DFT results

formula, space group, case, experimental value, functional, remark, result
InAl5As5Sb, No. 8, -, -, DFT-HSE06, -, computed maximum gap around the Fermi energy 1.577 eV; computed highest occupied to lowest unoccupied eigenvalue gap 1.577 eV
Hg6S2Se3Te, No. 115, "neutral Hg monovacancy (site 2 of 3), 24-atom cell", -, GW (G₀W₀@r2SCAN), -, computed maximum gap around the Fermi energy 0.572 eV; computed highest occupied to lowest unoccupied eigenvalue gap 0.572 eV
quadruple perovskite CaCu3Mn4O12, No. 204, -, -, LC-ωPBE, doubtful, computed maximum gap around the Fermi energy 5.896 eV; computed highest occupied to lowest unoccupied eigenvalue gap 5.896 eV; largest local spin magnetic moment μ_spin 2.857 μB
Al6As5Sb, No. 25, "neutral Al monovacancy (site 2 of 4), 48-atom cell", -, DFT-HSE06, -, computed maximum gap around the Fermi energy 1.417 eV; computed highest occupied to lowest unoccupied eigenvalue gap 0.000 eV
Sr2NbN3, No. 15, -, -, DFT-HSE06, -, computed maximum gap around the Fermi energy 3.420 eV; computed highest occupied to lowest unoccupied eigenvalue gap 3.420 eV
GaB4P4Sb, No. 82, "C substituting for P, 1 in 16", -, DFT-r2SCAN, -, computed maximum gap around the Fermi energy 1.088 eV; computed highest occupied to lowest unoccupied eigenvalue gap 0.000 eV
La2H2Cl3I, No. 156, -, -, HSE12s, -, computed maximum gap around the Fermi energy 4.557 eV; computed highest occupied to lowest unoccupied eigenvalue gap 4.557 eV
Li2MgRuO4, No. 10, -, -, OFR2, -, computed maximum gap around the Fermi energy 0.740 eV; computed highest occupied to lowest unoccupied eigenvalue gap 0.061 eV
cubic STO, No. 221, -, band gap = 3.25 eV (cubic perovskite), HSE03, -, computed maximum gap around the Fermi energy 3.076 eV; computed highest occupied to lowest unoccupied eigenvalue gap 3.076 eV
ScGa2Al3N6, No. 156, -, -, DFT-r2SCAN, -, computed maximum gap around the Fermi energy 3.159 eV; computed highest occupied to lowest unoccupied eigenvalue gap 3.159 eV
Nb2O5, P-1, -, Nb2O5 (phase not stated): band gap = 3.49 eV (approximate), r2SCANh, -, computed maximum gap around the Fermi energy 3.537 eV; computed highest occupied to lowest unoccupied eigenvalue gap 3.537 eV
tysonite lanthanum fluoride, No. 165, -, band gap = 10.0 eV (approximate value), DFT-PBEsol, -, computed maximum gap around the Fermi energy 6.337 eV; computed highest occupied to lowest unoccupied eigenvalue gap 6.337 eV
post-perovskite magnesium metagermanate, -, -, "MgGeO3 (Pbca): optical gap = 5.68 eV (polycrystal, 295 K, diffuse reflectance)", DFT-HSE06, -, computed maximum gap around the Fermi energy 4.801 eV; computed highest occupied to lowest unoccupied eigenvalue gap 4.801 eV
V2WMoTe8, No. 156, "Cr substituting for Mo, 1 in 4", -, DFT-HSE06, doubtful, computed maximum gap around the Fermi energy 0.333 eV; computed highest occupied to lowest unoccupied eigenvalue gap 0.333 eV; total spin magnetic moment of the cell 8 μB; largest local spin magnetic moment μ_spin 2.940 μB
K2PdF4, P4/mmm, "neutral Pd vacancy, 28-atom cell", -, DFT-r2SCAN, "doubtful: the moment doesn't fit the electron count, so bands are partly filled on this k-mesh", computed maximum gap around the Fermi energy 2.588 eV; computed highest occupied to lowest unoccupied eigenvalue gap 0.000 eV
Pt4S3Se5, -, "In substituting for Pt (site 3 of 4) in a sheet, 1 in 12", -, GFN1-xTB (tight binding), -, computed maximum gap around the Fermi energy 1.050 eV; computed highest occupied to lowest unoccupied eigenvalue gap 0.000 eV
Cs4Sb2O5, Cm, "neutral O vacancy (3-fold site), 44-atom cell", -, DD-RSH-CAM, -, computed maximum gap around the Fermi energy 3.647 eV; computed highest occupied to lowest unoccupied eigenvalue gap 3.647 eV
InAl2N3, No. 44, "neutral H interstitial, 54-atom cell", -, DFT-HSE06, -, computed maximum gap around the Fermi energy 2.759 eV; computed highest occupied to lowest unoccupied eigenvalue gap 0.000 eV
CoGeTe, Pbca, -, "band gap = 0.6 eV (orthorhombic, approximate)", DFT-HSE06, -, computed maximum gap around the Fermi energy 0.823 eV; computed highest occupied to lowest unoccupied eigenvalue gap 0.823 eV
BaSrAl4O8, No. 44, "neutral Li interstitial, 28-atom cell", -, DFT-HSE06, -, computed maximum gap around the Fermi energy 5.490 eV; computed highest occupied to lowest unoccupied eigenvalue gap 0.000 eV
MgCd7Se6Te2, C2, "neutral Li interstitial, 32-atom cell", -, DFT-HSE06, "doubtful: the k-mesh, or the interpolation on it, may be too coarse", computed maximum gap around the Fermi energy 1.429 eV
Na2ZnO2, No. 14, "neutral Na monovacancy (site 1 of 2), 40-atom cell", -, r2SCAN+rVV10, -, computed maximum gap around the Fermi energy 2.031 eV; computed highest occupied to lowest unoccupied eigenvalue gap 0.000 eV
Pb3Sn2SeTe4, Cm, -, -, DFT-r2SCAN, -, computed maximum gap around the Fermi energy 0.489 eV; computed highest occupied to lowest unoccupied eigenvalue gap 0.489 eV
Cs2AuCuSe2, C2/m, "neutral Au-on-Cs antisite, 36-atom cell", -, DFT-HSE06, -, computed maximum gap around the Fermi energy 2.529 eV; computed highest occupied to lowest unoccupied eigenvalue gap 2.529 eV